DFT results

Calculations on MgZrRuIn (P4mm, tetragonal) (-1.5% uniaxial strain along [110]) with GGA-PBEsol yield a mean transverse strain of 0.613 %.
With PBE+D3(BJ), we obtain for Zn2NCl (R3m, rhombohedral) (remark: doubtful: the gap is so narrow that the bands may be crossed or inverted) a theoretical band gap of 0.03 eV. When Zn2NCl (Pna21) is measured, the band gap is 3.21 eV.
With PET-OMat-S+D3(BJ) (machine-learned potential), we obtain for ordered Mg0.25Zn0.75O (Pm, monoclinic) a volume of 12.1 Å³ per atom.
With GGA-PBE, we obtain for LiO4I (I41/a, tetragonal) (remark: without LO-TO splitting) a top optical phonon of 808 cm⁻¹.